Simulation summary

formula  space group  case  theory  result  lab value
SnGeSeTe  -  two-dimensional crystal, uniaxial strain ε_xx = -0.8%, x ∥ shortest lattice vector  rSCAN  theoretical E_g (direct) 0.891 eV  -
AlN  F-43m  +2% uniaxial strain along [001]  PBE0+D4  theoretical E_g (direct) 5.960 eV  AlN (F-43m): smallest direct gap 5.93 eV (film, spectroscopic ellipsometry)
Pt2V2O7  Fd-3m  -  PBE+U  E_f -1.72 eV per atom  -
Pt2NiGe2  Amm2  -  r2SCAN  V/N 15.1 A^3/atom  -